Simulation summary

1. NbV3Au4 (I4/mmm): LDA (remark: doubtful: the run may have ended in a false, metastable or unconverged electronic or spin state) magnetic moment 0.00 μ_B/atom
2. Sr2CoZnO2Se2 (P3m1), -1.5% uniaxial strain along [11-20]: LC-ωPBE (remark: not the ground state) magnetic moment 0.38 μ_B/atom
3. HfMnPt2 (I4/mmm): r2SCAN magnetic moment 1.05 μ_B/atom
4. VSe2 (vanadium diselenide) (P6_3/mmc), on the lattice of VS2: HSE06+D3(BJ) magnetic moment 0.32 μ_B/atom
5. PtMn (P4/mmm): r2SCAN+rVV10 magnetic moment 0.00 μ_B/atom
6. V3Au5 (Amm2), on the lattice of V3Ir5: PBEsol (remark: doubtful) magnetic moment 0.22 μ_B/atom
7. Cs3CuF6 (P-1), at 6 GPa: PBEsol magnetic moment 0.20 μ_B/atom
8. InFeB2O6 (R-3), -1% uniaxial strain along [11-20]: r2SCAN (remark: not the ground state) magnetic moment 0.50 μ_B/atom
9. PtPdCo4 (F-43m): HSE06 (remark: doubtful: the run may have ended in a false, metastable or unconverged electronic or spin state) magnetic moment 1.44 μ_B/atom
10. VFeF6 (R-3), +2% biaxial strain in the (0001) plane, other dimensions held: r2SCAN magnetic moment 0.38 μ_B/atom
11. RhNiCu (P3m1): LDA magnetic moment 0.26 μ_B/atom
12. W2CrSi2C5 (P3m1): HSE12 magnetic moment 0.27 μ_B/atom
13. Ni7Zn (Fm-3m): optB88-vdW magnetic moment 0.38 μ_B/atom
14. Ba3Mn2O8 (barium manganate(V)) (R-3m): LDA+U magnetic moment 0.31 μ_B/atom
15. CoAuCu (P3m1), +3% biaxial strain in the (11-20) plane: PBEsol magnetic moment 0.57 μ_B/atom
16. Heusler Co2MnGa, +4.5% uniaxial strain along [111]: r2SCAN+SOC magnetic moment 1.16 μ_B/atom; vs experimental value: unstrained Co2MnGa (L21 full Heusler, Fm-3m): saturation moment per atom = 1 μB (single crystal, SQUID magnetometry)
17. Pd4Ni (I4/mmm), -2% uniaxial strain along [110]: HSE06 magnetic moment 0.50 μ_B/atom
18. BaCrF6 (R-3m), +1% biaxial strain in the (0001) plane: LDA magnetic moment 0.25 μ_B/atom
19. Co7In (Fm-3m): LDA magnetic moment 1.15 μ_B/atom
20. Ba2RuInO6 (Fm-3m), +1% biaxial strain in the (111) plane: HSE06 (remark: not the ground state) magnetic moment 0.30 μ_B/atom
21. FeMn3Al4 (P4/mmm): SCAN magnetic moment 1.01 μ_B/atom
22. Sr2IrRuFe2Pb4 (C222): r2SCAN magnetic moment 0.60 μ_B/atom
23. Zr4VCr3Ge4 (C2/m): r2SCAN+rVV10 (remark: doubtful: the run may have ended in a false, metastable or unconverged electronic or spin state) magnetic moment 0.58 μ_B/atom
24. MgPt2Ni (C2/m): SOGGA magnetic moment 0.15 μ_B/atom
25. FeAgNi (I4mm), on the lattice of FeRhNi: LDA (VWN) magnetic moment 1.01 μ_B/atom
26. Mn2Ni3Cu (P4/mmm): PBEsol magnetic moment 0.00 μ_B/atom
27. LiFePb2O6 (R3): r2SCAN magnetic moment 0.13 μ_B/atom
28. MnRh2Al3 (P4/mmm), +3% biaxial strain in the (110) plane, other dimensions held: PBEsol magnetic moment 0.32 μ_B/atom
29. Ba2TiMnO6 (Fm-3m): PBEsol (remark: not the ground state) magnetic moment 0.30 μ_B/atom
30. Gd3CoSn (Pm-3m): mBEEF magnetic moment 4.49 μ_B/atom
31. L10 CoPt (P4/mmm): PBEsol+SOC magnetic moment 1.10 μ_B/atom; vs experimental value: net moment = 1.2 μB/atom
32. Fe7Ga (I4/mmm), +3% biaxial strain in the (110) plane: r2SCAN magnetic moment 2.27 μ_B/atom